We ran PBEsol on a rock-salt MgO supercell with 8 of its 16 Mg atoms replaced by Be (single SQS, relaxed to zero stress) (remark: not checked against measurements; the rock-salt cell is probably only metastable; the rock-salt cell is far from its ideal form) and found that its energy ΔE relative to a phase-separated mixture of 0.5 MgO (B1) and 0.5 BeO (B4) is 355.4 meV per formula unit.

When perovskite-type SrZrO3 in which gallium replaces 1 of the zirconium atoms and fluorine replaces 1 of the oxygen atoms in 8 formula units (most favorable arrangement found, cell and ions relaxed, space group P1, referred to pseudo-cubic axes a ≤ b ≤ c) is calculated with PBEsol (remark: the same calculation in PBEsol on the r2SCAN+rVV10 structure missed its lab check), the ε_∞ along a is 4.56, the b-axis optical permittivity is 4.57 and the optical permittivity ε_∞ along c is 4.46.

When an Al_Ge center in α-quartz germanium dioxide [P3121] (charge 0, spin 1/2, about C1 symmetry, nucleus: Ge with 4 O at 1.73 to 1.75 Å, 3.71 Å from the atom with the most spin) is calculated with HSE06 (remark: HSE06, which gave the structure, may spread the hole too far; the isotropic part lacks core polarization), the isotropic hyperfine coupling A_iso of the ⁷³Ge nucleus is 0.77 MHz and the ⁷³Ge axial hyperfine parameter b (defined by A∥ = a + 2b) is -0.05 MHz.

We ran r2SCAN on a Fe_Y center in bixbyite yttrium oxide (on Y bonded to 6 O at 2.28 Å on average, magnetization 3 μB per cell at charge +2 and 4 μB per cell at charge +1) (remark: a lower electronic state was found; the carrier changes its orbital on the way; the host also self-traps holes; from an extrapolated curve; such barriers missed their lab check, and real ones can be far lower) and found that its hole capture barrier from Marcus theory (initial charge state +1) is 0.09 eV.

When the aqueous conversion of [Pb(CH2N5)(OH)(H2O)3] (roughly square pyramidal, singlet, ligand bound by 1 ring N) to [Pb(CH2N5)(OH)(H2O)2] (seesaw, singlet, ligand bound by 1 ring N) (balanced by liquid water; ligand, in any protonation state: 5-aminotetrazolate) is calculated with r2SCAN-D4/SMD//B3LYP-D4 with no outer waters (remark: not checked against measurements), the standard ΔG at 25 °C is -7.5 kJ mol⁻¹.

We ran r2SCAN+rVV10 on the band of the antisymmetric C-H stretch of CH3 bonded to Hf (2 modes per cell) at the reacting site after the step O-H* + Hf(MeCp)2Me(OMe) → O-Hf(MeCp)2Me* + MeOH on α-cristobalite SiO2(101) with 4.9 single silanols per nm² (1.6 nm² cell) (remark: not checked against measurements; the product may have lower forms) and found that its absolute IR intensity A per cell (E-field perpendicular to the surface) is 9.3 km/mol.

We ran r2SCAN on the B_Mg-Na_Mg complex in magnesium oxide [Fm-3m] (charge -1, Cs symmetry, atom: the defect's B, with 3 O, 2 Mg and 1 Na as neighbours) and found that its largest wavenumber from the one-atom partial Hessian (rest of the lattice frozen) is 685 cm^-1, its middle principal Einstein frequency of the atom with the rest of the lattice held fixed is 677 cm^-1 and its lowest principal Einstein frequency of the atom with the rest of the lattice held fixed is 586 cm^-1.

When Si2N2O [Cmc21] (sinoite structure, axes c < b < a) is calculated with RPBE, the a is 9.003 Å, the length of lattice vector b is 5.574 Å and the unit-cell edge length c is 4.921 Å. In experiments on it, a = 8.891, b = 5.478, c = 4.83 Å (diffraction, on the paper's own axes).